Compound, Space group, Case, Functional, Remark, Result, lab value
MnIr, P4/mmm, sheared by +2.4% between the [110] and [001] axes, r²SCAN, doubtful: the result may have an error that comes from the set-up or the analysis, max. atomic spin moment m_s 3.447 μ_B, -
MnZrSrBaO6, F-43m, 120° spiral magnetic order, LDA, -, max. atomic spin moment m_s 2.298 μ_B; E − E(FM start) -44.71 meV per Mn atom, -
FeMg4STe4, I-4, -, HSE06, -, max. atomic spin moment m_s 3.544 μ_B, -
CoGe2F6, P-1, -, rev-vdW-DF2, -, max. atomic spin moment m_s 2.679 μ_B, -
langasite-type Sr3Fe3Si2NbO14, -, parallel spins, HSE06, "doubtful: differences from other cells or methods may come from unequal k-meshes, smearings or other settings", max. atomic spin moment m_s 3.841 μ_B, "Sr3Fe3Si2NbO14 (P321): ordered moment = 3.87 μB (for Fe, 1.8 K, neutron powder diffraction)"
RbFeF6, R-3, on the lattice of KFeF6, MS1, -, max. atomic spin moment m_s 2.353 μ_B, -
TiCuCaH6, F-43m, -, PBEsol, -, max. atomic spin moment m_s 0.686 μ_B, -
InMoF6, Fm-3m, -, r²SCAN, -, max. atomic spin moment m_s 2.602 μ_B, -
RhRbCs3O4, Cm, sheared by +5.4% between the [010] and [100] axes, r²SCAN, -, max. atomic spin moment m_s 1.625 μ_B; E_strain 2.391 meV per atom; shearing stress (τ) 0.581 GPa, -
BaVI4, P2/m, spins up-up-down, WC, -, max. atomic spin moment m_s 2.598 μ_B; ΔE vs. the state converged from a ferromagnetic initial guess -0.907 meV per V atom, -
manganese monoselenide, P-3m1, +2% biaxial strain parallel to (0001), LDA, -, max. atomic spin moment m_s 4.295 μ_B, -
CoUPbBaO6, P4/nmm, -, PBEsol, -, max. atomic spin moment m_s 2.382 μ_B; Voigt–Reuss–Hill shear modulus 52.94 GPa; modulus of elasticity (Hill average) 137.6 GPa; maximum phonon frequency at Γ (simulation cell) 679.5 cm-1; isotropic Poisson ratio (VRH) 0.300; polycrystalline longitudinal sound velocity 4.663 km/s, -
CoRb2F4, I4/mmm, ferromagnetic, r²SCAN, -, max. atomic spin moment m_s 2.749 μ_B, -
Cu3As2O8, P-1, -1.5% uniaxial strain parallel to [100], HSE06, not the ground state, max. atomic spin moment m_s 0.788 μ_B; E_strain 0.777 meV per atom; axial stress under uniaxial loading (tensile positive) -1.324 GPa, -
Co2NiO3, P-3m1, -, HSE06, not the ground state, max. atomic spin moment m_s 2.716 μ_B, -
VBa2O3H, Immm, -, HSE06, -, max. atomic spin moment m_s 1.548 μ_B, -
NiSrF4, Cmcm, -, SOGGA, -, max. atomic spin moment m_s 1.702 μ_B, -
RuSrTeO6, P-31c, -, PBEsol+SOC, -, max. atomic spin moment m_s 1.420 μ_B; maximum absolute local orbital moment 0.004 μ_B, -
NdAgSeTe, R-3m, -, HSE06, -, max. atomic spin moment m_s 2.856 μ_B, -
VGaF3, Pm-3m, -, HSE06, -, max. atomic spin moment m_s 2.407 μ_B, -
V2FeTeO5, Cm, -, HISS, -, max. atomic spin moment m_s 2.942 μ_B, -
CsCrTe2, R3m, at 1.5 GPa, PBEsol, -, "max. atomic spin moment m_s 3.041 μ_B; magnetocrystalline anisotropy energy (MAE, easy axis positive) 0.073 meV per atom; volumetric magnetocrystalline anisotropy K_mc (positive for easy axis, negative for easy plane) 0.392 MJ/m³; orbital moment of the most magnetic element 0.038 μ_B", -
Co3ZrSc2, P4/mmm, -, HSE06, -, max. atomic spin moment m_s 1.433 μ_B, -
Ag3MnF7, Cm, -, r²SCAN, -, max. atomic spin moment m_s 2.555 μ_B, -